Computed values

ClIrO [P3m1] by vdW-DF-C09 (remark: doubtful: it relaxed to a cell whose proportions differ from the given one's by over 8%) → theoretical band-gap energy 0.68 eV
Al4TaY [F-43m] by PET-MAD-S 1.6 (machine-learned potential) → longitudinal wave speed cL in a polycrystal 5.939 km s⁻¹, isotropic aggregate VS 3.599 km s⁻¹, elastic Debye temperature θD 456.8 K
Al3As4In3Sb2 [P3m1], at 4 GPa by MS0 → V/N 26.3 Å³/atom
IrMoSi [Imma] by MACE-MPA-0 (machine-learned potential) → V/N 14.0 Å³/atom
Ca3GeO [Imma] by HISS → theoretical band-gap energy 0.84 eV; vs experimental value: optical gap 0.8 eV (from a Tauc plot for a direct gap, at room temperature, by diffuse reflectance, on a pressed powder)
MgHgSi2P4 [I-4] by r2SCANh → theoretical band-gap energy 2.27 eV
GeIr3La2 [R-3m] by DFT-HSE06 → average DOS within approximately ±0.2 eV of the Fermi level 0.478 states/eV per atom
Ga2In3P4Sb [R3m], +1.6% biaxial strain in the (0001) plane by N12 → strain energy 5.063 meV atom⁻¹, average in-plane stress (σxx + σyy)/2 (tensile > 0) 2.093 GPa
AgLaSn [F-43m] by DFT-HSE06 → average DOS within approximately ±0.2 eV of the Fermi level 0.071 states/eV per atom
La2PdIrMg4 [Amm2], on the lattice of La2PdIrIn4 by DFT-PBEsol (remark: without LO-TO splitting) → highest optical phonon frequency at Γ 279 cm-1
WMo2 [P-1], -1.5% biaxial strain in the (010) plane by EAM (force field) (remark: without LO-TO splitting) → highest optical phonon frequency at Γ 284 cm-1
MgLaNO [P4/mmm] by MACE-MPA-0 (machine-learned potential) → B0 100 GPa